DFT results

HfSnO4 in Cmmm (-2% uniaxial strain along [010]) was studied in PBE0@PBE, where its calculated E_gap equals 4.97 eV.
trigonal InGaP2 in P3m1, no. 156 (+4.5% equibiaxial strain in (0001)) was studied in HSE06@PBE, where its calculated E_gap equals 0.80 eV. When unstrained Ga0.5In0.5P (alloy, F-43m) is measured, the band gap is 1.9 eV (298 K, direct, disordered, lattice-matched to GaAs, spectroscopic ellipsometry).
W2S3Se in P-3m1 (-1.2% biaxial strain in the (0001) plane) was studied in PBE0@PBE, where its calculated E_gap equals 1.79 eV.
Within DFT (PBE), MgZn3O4 in I-42m (-0.75% biaxial strain in the (100) plane) is found to have a calculated E_gap of 1.27 eV. Experimentally, Mg0.25Zn0.75O (alloy, wurtzite, P63mc) has a band gap of 3.8 eV (film, 300 K, optical absorption).